ZnTa2O6 (space group P-3); DD-r2SCANH with spin-orbit coupling; calculated E$_{g}$ 5.74 eV; vs expt.: ZnTa2O6 (Pbcn): band gap 4.36 eV
K2PdTe2 (space group Immm); DD-r2SCANH with spin-orbit coupling; calculated E$_{g}$ 1.07 eV
tetragonal CuAlI$_{4}$ (space group #112); HSE06 hybrid DFT; calculated E$_{g}$ 3.78 eV
cubic ordered CaTe$_{0.5}$Se$_{0.5}$ (space group #227); HSE06 hybrid DFT; calculated E$_{g}$ 2.37 eV
cubic AlV$_{2}$O$_{4}$ (space group #227); r2SCAN meta-GGA; calculated E$_{g}$ 0.00 eV
orthorhombic lead(II) metavanadate (space group #60); r2SCAN meta-GGA; calculated E$_{g}$ 1.99 eV; vs expt.: PbV2O6 (Pnma): band gap 2.6 eV
trigonal Si$_{8}$Sb$_{3}$As$_{8}$ (space group #147); HSE06 hybrid DFT; calculated E$_{g}$ 0.71 eV
Ca4Ti3O10 (space group Pmc21); HSE06 hybrid DFT; calculated E$_{g}$ 4.03 eV
orthorhombic Ba$_{2}$CrS$_{4}$ (space group #62); r2SCAN meta-GGA; calculated E$_{g}$ 0.53 eV
hexagonal Hf$_{4}$In$_{3}$C$_{2}$ (space group #194); r2SCAN meta-GGA; calculated E$_{g}$ 0.00 eV
baddeleyite-type scandium oxide fluoride, start: r²SCAN; GW (G0W0@r2SCAN); calculated E$_{g}$ 7.45 eV
monoclinic K$_{6}$Li$_{5}$TlBa$_{5}$Zn$_{6}$GeF$_{36}$ (space group #8); HSE06 hybrid DFT; calculated E$_{g}$ 5.24 eV
Y2O2S (space group Immm); GW (G0W0@r2SCAN); calculated E$_{g}$ 5.01 eV; vs expt.: Y2O2S (P-3m1): band gap 4.8 eV
cubic CuV$_{4}$S$_{8}$ (space group #216); r2SCAN meta-GGA; calculated E$_{g}$ 0.00 eV
orthorhombic ordered Ga$_{0.5}$Al$_{0.5}$As (space group #33); HSE06 hybrid DFT; calculated E$_{g}$ 1.98 eV
trigonal B$_{6}$AsP$_{5}$ (space group #157); r2SCAN meta-GGA; calculated E$_{g}$ 1.26 eV
tetragonal ordered Mg$_{0.25}$Hg$_{0.5}$Cd$_{0.25}$Se (space group #121); HSE06 hybrid DFT; calculated E$_{g}$ 1.13 eV
Hg10Zn6BeTcO18 (space group P1); HSEsol; calculated E$_{g}$ 2.06 eV
monoclinic K$_{2}$Cd$_{3}$Te$_{4}$ (space group #15); G0W0 with spin-orbit coupling; calculated E$_{g}$ 2.56 eV; vs expt.: K2Cd3Te4 (phase not stated): band gap 2.26 eV
tetragonal samarium digermanate (space group #92); HSE06 hybrid DFT (remark: 4f levels left out); calculated E$_{g}$ 5.64 eV
rhombohedral InGeI$_{3}$ (space group #148); r2SCAN+rVV10; calculated E$_{g}$ 1.28 eV
orthorhombic BiInF$_{6}$ (space group #26); r2SCAN+rVV10; calculated E$_{g}$ 3.85 eV
trigonal GaTiF$_{7}$ (space group #152); r2SCAN meta-GGA; calculated E$_{g}$ 5.02 eV
trigonal AgScS$_{2}$ (space group #156), start: r²SCAN; GW (G0W0@r2SCAN); calculated E$_{g}$ 2.94 eV